Calculations on a two-dimensional crystal of Sb$_2$SeTe$_2$ (under an in-plane biaxial strain of +0.5%) with GGA-PBEsol yield a strain energy per atom of 0.213 meV atom⁻¹ and a mean in-plane 2D stress (positive = tensile) of 0.402 N/m. Calculations on 1T-SnSe2 (P-3m1) with PBE+D3(BJ) yield an atomic volume of 25.6 A^3/atom. Experimentally, it has a volume of 25.73 Å³/atom (diffraction). With GGA-PBE, we obtain for ordered ScAl$_{0.5}$Ga$_{0.5}$P$_2$ (No. 123) an enthalpy of formation of -0.75 eV/atom. Calculations on Zn$_2$AsF (No. 160) (at 2 GPa) with GGA-PBE yield a calculated bandgap of 0.00 eV. Calculations on Ag$_5$Pt$_3$ (No. 6) with GGA-PBEsol yield a density of 14.68 g cm⁻³, a mean NN distance of 2.773 angstrom, a length of lattice vector a of 6.695 angstrom, a b of 2.778 angstrom, a lattice constant c of 6.851 angstrom and a ∠(a, c) of the conventional cell of 92.84 deg. Calculations on In5NSb4 (R3m) with GGA-PBE yield an enthalpy of formation of 0.13 eV/atom. Calculations on Ca3BN2Br3 (R32) with r²SCAN yield an electron effective mass of 0.40 m_0. With GGA-PBEsol, we obtain for Cu2SnWO6 (R-3) an enthalpy of formation of -1.42 eV/atom. With GGA-PBE, we obtain for SnGe (R-3m) (+2.25% uniaxial strain along [11-20], other dimensions held) an electronic DOS in a window of about ±0.2 eV centered on the Fermi energy of 0.066 states/eV per atom, a strain energy per atom of 3.651 meV atom⁻¹ and a uniaxial normal stress (compression negative) of 1.835 GPa. With GW (G0W0@PBEsol), we obtain for cubic lanthanum aluminate ([001], [110] shear strain component = +2.25%) a calculated E$_g$ (direct) of 4.934 eV. Experimentally, unstrained LaAlO3 (perovskite, R-3c) has a band gap of 5.6 eV. With GGA-PBEsol, we obtain for a two-dimensional crystal of BiSbSe$_3$ (under an in-plane biaxial strain of +0.75%) (remark: doubtful) an ionization energy of 5.72 eV. Calculations on WTiO$_5$ (No. 38) ((001) in-plane biaxial strain of -2.4%) with r²SCAN yield a strain energy per atom of 26.14 meV atom⁻¹ and a direction-averaged in-plane stress σ$_{ip}$ (positive for tension) of -12.97 GPa. Calculations on chromium nitride (CrN) (No. 187) with GGA-PBE yield a softest optical mode frequency at q = 0 (negative if unstable) of 560.6 cm-1. Calculations on Pd3Ni5 (P2/m) with DFT-LDA yield an electronic DOS in a window of about ±0.2 eV centered on the Fermi energy of 1.686 states/eV per atom, a spin polarization P close to the Fermi level of -71.27 % and a largest atomic spin magnetic moment of 0.771 μ_B. With PET-OMat-S (machine-learned potential), we obtain for Sn$_2$CuAuPd$_4$ (No. 38) (remark: without LO-TO splitting) a maximum zone-center phonon frequency (no LO-TO splitting) of 179 cm-1. With GGA-PBE, we obtain for Pb2ZrTiO6 (Pmm2) (+3.38% shear strain between [100] and [001]) a calculated E$_g$ (direct) of 2.530 eV.